DFT results

PBE+D3(BJ) gives a Ga2NP(11-20) slab (P3m1) (7.0 Å slab) an E_vac − E_VBM of 5.28 eV.

RPBE predicts that a zinc-blende ZnS(110) slab (13.3 Å slab) has an E_vac − E_VBM of 5.96 eV. When the (110) surface of ZnS (F-43m) is measured, the ionisation energy is 7.5 eV ((110) face, photoemission).